Simulation summary

GaAs–GaSb alloy (50% GaSb) doped with Cd to 10^18.43 cm⁻³ and grown at 500 °C at anion share 0.3
functional: HSE (33% exact exchange) defect energies with PBEsol corrections in mass action
log₁₀ of the hole density in cm⁻³: 18.35

Ca3ScGe4 (Pmm2, no. 25)
functional: DFT (r2SCAN)
calculated density: 4.11 g/cm^3
crystal binding energy relative to isolated atoms: 3.95 eV/atom
electronic density of states at the Fermi level N(EF): 0.428 per eV per atom

Er2Ni2I (Cmmm)
functional: DFT (r2SCAN)
calculated density: 9.10 g/cm^3
decomposition energy ΔEd (compound minus competing phases): 206 meV atom⁻¹
electronic density of states at the Fermi level N(EF): 0.54 per eV per atom

Te3I (R-3m)
functional: rev-vdW-DF2
calculated density: 6.16 g/cm^3
decomposition energy ΔEd (compound minus competing phases): 87 meV atom⁻¹
electronic density of states at the Fermi level N(EF): 0.72 per eV per atom

PdSnF8 (C2/m, no. 12)
functional: r2SCAN+rVV10
calculated bandgap: 1.13 eV

ThMnGe3 (I4mm, no. 107)
functional: DFT (r2SCAN)
calculated bandgap: 0.00 eV

zinc-doped CuI with a dopant concentration of 10^17 cm⁻³, grown at 200 °C and anion share 0.77
functional: VASP (PBEsol with hybrid band edges)
log₁₀ of the hole density in cm⁻³: 18.66
acceptor ionization energy: 0.150 eV

Σ = 5 (310) CSL boundary in Au with Si and Y segregants
functional: our DFT code (PBE)
ideal work of adhesion: 1.51 J/m²
mean solute segregation energy: -0.709 eV per solute
GB expansion: 1.48 Å

LiTm2AsS2 (P6_3/mmc, no. 194)
functional: hybrid DFT (HSE06)
remark: 4f levels left out
calculated minimum direct band gap: 2.02 eV

Ba5Cd4Zn6O15 (C2/m)
functional: DFT (r2SCAN)
heat of formation: -1.91 eV/atom

YMgNi (Cmcm, no. 63)
functional: DFT-PBE
total magnetic moment per atom: 0.00 μB/atom

HfNbC2 (P4/mmm, no. 123)
functional: DFT (r2SCAN)
total magnetic moment per atom: 0.00 μB/atom

SbIO6 (P312)
functional: r2SCAN+rVV10
calculated density: 5.01 g/cm^3
crystal binding energy relative to isolated atoms: 3.35 eV/atom

(100)-oriented defect chalcopyrite mercury gallium telluride surface, against: TiO2
functional: band alignment in G0W0 (on r2SCAN's bands)
G0W0 hole injection barrier from rutile TiO2: -1.79 eV
lowest carrier injection barrier from rutile-phase TiO2 in one-shot GW: -1.79 eV

BaScPb (I4/mmm)
functional: r2SCAN+rVV10
calculated bandgap: 0.11 eV

CsCu3S2 (P-3m1)
functional: r2SCAN+rVV10
V/N: 26.2 Å^3/atom

MoO2Br2 (Cc), (100) surface
functional: r2SCAN+rVV10
electron affinity at the semilocal level: 5.66 eV
semilocal ionization energy: 7.23 eV

(10-11)-oriented Ba6Sr2Pt3P3 surface (R3, no. 146)
functional: DFT (r2SCAN)
specific surface energy: 0.59 J/m²

(211)-oriented La2Ru surface (I4/mcm, no. 140)
functional: DFT-PBE
remark: perhaps lowered by a distortion
specific surface energy: 0.42 J/m²

V3B5As (P-3m1, no. 164)
functional: DFT (r2SCAN)
V/N: 9.8 Å^3/atom

Tl2AlF5 (P4/mmm, no. 123)
functional: r2SCAN+rVV10
total magnetic moment per atom: 0.00 μB/atom

NaTaO2 (P6_3/mmc, no. 194), H_i defect
functional: r2SCAN+rVV10, against HSE06's band edges
defect donor level below the conduction band edge: 1.01 eV
Hi acceptor level above the VBM: 1.41 eV
depth of the defect's deepest level from the nearer band edge: 1.01 eV

TaO2F (P4/mmm)
functional: hybrid DFT (HSE06)
calculated bandgap: 3.07 eV
observed: TaO2F (perovskite-type with empty A site, Pm-3m): band gap = 4.1 eV (powder, diffuse reflectance)

La2RuI2 (R-3m)
functional: optB86b-vdW
total magnetic moment per atom: 0.00 μB/atom